First-principles data

At the PET-OMat-S (machine-learned potential) level, B2 ZnY shows a mean atomic volume of 22.9 Å^3/atom. When it is measured, the volume is 22.56 Å³/atom (diffraction).
At the r²SCAN level, ReNi4 (space group I4/m) (remark: doubtful) shows a N(E) within ~0.2 eV of E<sub>F</sub> of 0.554 states/eV per atom.
According to GGA-PBEsol, VTiZrN (space group No. 187) (-1% (0001) biaxial strain) has a mean atomic volume of 13.8 Å^3/atom.
At the LDA level, LiInO (space group No. 123) shows a formation energy from the elements of -1.43 eV atom⁻¹.
At the PET-OMat-S (machine-learned potential) level, CeMg2Si2-type Pd<sub>2</sub>BaAs<sub>2</sub> (remark: doubtful: it relaxed to a cell whose proportions differ from the given one's by over 8%) shows a mean atomic volume of 22.8 Å^3/atom.
According to GGA-PBEsol, ordered In<sub>0.5</sub>Al<sub>0.5</sub>SnO<sub>3</sub> (space group No. 146) (+0.5% (0001) biaxial strain) has a cell parameter a of 5.468 Å, a c-axis lattice parameter of 14.35 Å, a theoretical density of 6.372 g/cm^3, a mean NN distance of 2.012 Å, a minimum first-shell distance around Sn of 2.068 Å and a longest Sn–neighbour distance in the first coordination sphere of 2.256 Å.
At the GGA-PBE level, ordered PbSe<sub>0.5</sub>Te<sub>0.5</sub> (space group No. 166) shows a formation energy from the elements of -0.49 eV atom⁻¹.
According to GLLB-SC, a 2D sheet of ordered W<sub>0.5</sub>Mo<sub>0.5</sub>Se<sub>2</sub> has a calculated E<sub>gap</sub> of 2.15 eV.
According to GGA-PBE, CrSBr (space group Pmmn) has a largest on-site spin moment of 2.804 μB. When it is measured, the ordered moment is 3.09 μB (orthorhombic FeOCl-type, for Cr, 1.8 K, neutron powder diffraction).
According to PBE+D3(BJ), Cs2CuSbF6 (space group P4/mmm) (at 2.5 GPa) has a calculated E<sub>gap</sub> of 0.00 eV.
At the GGA-PBE level, CdZn3Te4 (space group R3m) shows a mean atomic volume of 31.2 Å^3/atom.
According to GGA-PBEsol, GeZrTi<sub>2</sub>O<sub>8</sub> (space group No. 35) has a formation energy from the elements of -2.85 eV atom⁻¹.